Computed values

Within DFT-PBEsol, a Se-on-Cl substitution (site 2 of 3) in Na₄AgCl₅ (C2/m) (1 in 15) is found to have a substitution energy of 3.50 eV.
Within PET-MAD-S 1.6 (machine-learned potential), Mg₄PtSi₂ (R3̄m) is found to have a volume of 20.2 Å³/atom.
LaBiPbSnO₆ (R3) was studied in DFT-PBEsol, where its mean electronic relative permittivity equals 5.944 and its long-wavelength refractive index (mean over directions) equals 2.438.
Within DFT-r2SCAN, CsCdTlCl₆ (P312) is found to have a volume of 34.9 Å³/atom.
Within MS0, an As-on-Ge substitution in tetragonal Cu₂CdGeSe₄ (1 in 5) is found to have a net spin moment of the cell of 0.926 μB and a largest spin moment on one atom of 0.099 μB.
The (010) facet of IrSiTe (P2₁/c) (12.5 Å film) was studied in DFT (LDA) (remark: doubtful: it includes the strain energy of another functional's geometry), where its surface energy equals 1.65 J/m2.
Within DFT (LDA), the (110) facet of ordered Cs₀.₅Rb₀.₅BrF (I4mm) (11.8 Å film) (remark: doubtful: it includes the strain energy of another functional's geometry) is found to have a surface energy of 0.17 J/m2.
A Ru-on-Ir substitution in BaIr₂Ga₉ (P6/mmm) (1 in 4) was studied in SG4, where its density of states within about 0.4 eV of the Fermi level equals 0.211 states/eV per atom.
Within DFT-PBEsol, Nb₆CuP₂ (P6̄2m) is found to have an elastic constant C33 of 298.1 GPa, an elastic constant C44 of 93.22 GPa, a Poisson's ratio (Hill average) of 0.379, a longitudinal speed of sound in a polycrystal of 5.908 km/s, a transverse speed of sound in a polycrystal of 2.606 km/s and an elastic Debye temperature of 350.2 K.
Within DFT-r2SCAN, a Pt-on-Ni substitution (next to 1 Ge, 3 Si and 4 Ti) in ordered TiNiGe₀.₅Si₀.₅ (R3m) (1 in 8) is found to have a lattice constant a of 3.976 Å, a lattice constant c of 19.50 Å, a mean distance from the doped site to its 8 nearest neighbours of 2.509 Å and a change in volume per atom of 2.440 %.
The (100) surface of Mg2CdZn2Se5 (Imm2) (4.1 Å film) was studied in DFT-r2SCAN, where its electron affinity equals 3.22 eV.
A Ga-on-Al substitution in fluorite-type AuAl₂ (1 in 16) was studied in rSCAN (remark: doubtful: it includes the strain energy of another functional's geometry), where its substitution energy equals 0.42 eV.
NaIn2GaF6 (Fm-3m) was studied in DFT-HSE06, where its calculated widest gap near the Fermi level equals 4.189 eV and its calculated gap between filled and empty levels equals 4.189 eV.
TaSn2S4Se2 (P-3m1) was studied in r2SCAN+D3(BJ), where its density of states within about 0.4 eV of the Fermi level equals 0.225 states/eV per atom.
Within DFT-PBEsol, a slab cut parallel to the (100) plane of FeNi₄ (about 7 Å thick ({211} on the underlying cubic axes), with Pd for the outermost Ni) is found to have a mean distance to the nearest neighbour of 2.419 Å, a height between the outermost atoms of 6.630 Å and a distance from a replaced site to the nearest atom of the rest of the film of 2.500 Å.
An In-on-Pb substitution (site 2 of 2) in Pb₂TiSnO₆ (R3) (1 in 8) was studied in r2SCAN0, where its calculated widest gap near the Fermi level equals 3.144 eV, its calculated gap between filled and empty levels equals 0.824 eV, its net spin moment of the cell equals 1 μB and its largest spin moment on one atom equals 0.243 μB.
Within TM, the (010) surface of Y2RhSn (P21/m) (5.8 Å film) is found to have a density of states within about 0.2 eV of the Fermi level of 0.640 states/eV per atom.
Within DFT-HSE06, the (010) surface of CaIr2B2 (Fddd) (6.9 Å film) (remark: doubtful: it includes the strain energy of another functional's geometry) is found to have a surface energy of 2.11 J/m2.
Within GAM, a Pd-on-Ag substitution (14-fold site) in SrAg₆Sn₂ (P4/mmm) (1 in 24) (remark: doubtful: it includes the strain energy of another functional's geometry) is found to have a substitution energy of -0.48 eV.
Within DFT (LDA), the (100) facet of CaYZn₄ (Immm) (4.4 Å film) (remark: doubtful: it includes the strain energy of another functional's geometry) is found to have a surface energy of 1.12 J/m2.
Within WC, a Zn-on-Co substitution in Ba₂CoAgN (P4/mmm) (1 in 6) is found to have a density of states within about 0.4 eV of the Fermi level of 0.543 states/eV per atom.
Within HSE06+D3(BJ), ZrSn₂S₅Se (Cm) is found to have a calculated widest gap near the Fermi level of 1.209 eV and a calculated gap between filled and empty levels of 1.209 eV.
Tl5F3Br2 (C2/m) was studied in DD-RSH-CAM, where its calculated widest gap near the Fermi level equals 3.585 eV and its calculated gap between filled and empty levels equals 3.585 eV.
Within DFT-HSE06, Hf₃Ni₄Ge₂Si₂ (Immm) is found to have a density of states within about 0.4 eV of the Fermi level of 0.257 states/eV per atom.
YMnPdSi₂ (I4̄m2) was studied in DFT-r2SCAN, where its density of states within about 0.2 eV of the Fermi level equals 0.533 states/eV per atom.
Within rMS-RPBEl, a slab cut parallel to the (0001) plane of Al (about 14 Å thick, with Ti for the outermost Al) is found to have a density of states within about 0.2 eV of the Fermi level of 0.848 states/eV per atom, a spin polarisation near the Fermi level of 2.79 % and a largest spin moment on one atom of 0.751 μB.
A slab cut parallel to the (112̄0) plane of Ba₂PdGe (about 9 Å thick (on the ordered crystal's own axes), with Au for the outermost Pd) was studied in DFT-r2SCAN, where its work function equals 2.74 eV.
A neutral W antisite on the Te site (site 1 of 3) in NbW₃S₅Te₃ (P3m1) (36-atom cell, from the pure elements) was studied in DFT-HSE06 (remark: doubtful: it includes the strain energy of another functional's geometry), where its defect formation energy equals 4.36 eV.
Within DFT-r2SCAN, Li substituting for Ag in RhAgF6 (R-3) (1 in 4) is found to have a substitution energy of -3.40 eV.
The (001) facet of Sc₂As (P4/nmm) (7.4 Å film) was studied in DFT-r2SCAN, where its surface energy equals 1.14 J/m2.
Within DFT-HSE06, MnAl2O4 spinel (Fd-3m) (remark: not the ground state; doubtful: two programs disagree under PBEsol) is found to have a bulk modulus of 202 GPa. As measured, it has a bulk modulus of 200 GPa (single crystal, Brillouin scattering).
Within OFR2, a Ti-on-Si substitution in TaSi₂ (P3₂12) (1 in 18) (remark: doubtful: it includes the strain energy of another functional's geometry) is found to have a substitution energy of 0.81 eV.